Q: What does PBEsol give for CoW2Ta3 (space group Cmmm) (on the lattice of Ta3W2Mo)?
A: The magnetization M is 0.16 μ_B/atom.

Q: What does HSE06 give for CdLa2MnO6 (space group R-3)?
A: The magnetization M is 0.30 μ_B/atom.

Task: estimate the PBEsol result for RuFeZrSr3O9 (space group P3m1).
Answer: magnetization M 0.27 μ_B/atom

Q: What does SCAN+rVV10 give for GaCo2Hf (space group Pm-3m)?
A: The magnetization M is 0.38 μ_B/atom.
Experiment gives GaCo2Hf (Fm-3m) a saturation moment per atom of 0.15 μB.

Task: estimate the r²SCAN result for Zn2Gd (space group Fd-3m) (+2% uniaxial strain along [110]).
Answer: magnetization M 0.00 μ_B/atom

Q: What does LDA give for MgNiC2O6 (space group R-3)?
A: The magnetization M is 0.20 μ_B/atom.

Task: estimate the PBEsol result for Gd2CN2O2 (space group P-3m1) (-0.8% biaxial strain in the (0001) plane).
Answer: magnetization M 2.00 μ_B/atom

Q: What does r2SCAN-L give for Al2CoSO8 (space group Cmmm) (+0.8% biaxial strain in the (001) plane)?
A: The magnetization M is 0.08 μ_B/atom.